Calculated properties

When PdMg (Pm-3m) is measured, the volume is 15.19 Å³/atom (diffraction).
Task: estimate the r²SCAN result for CsCl-type PdMg.
Answer: volume 16 Å³ per atom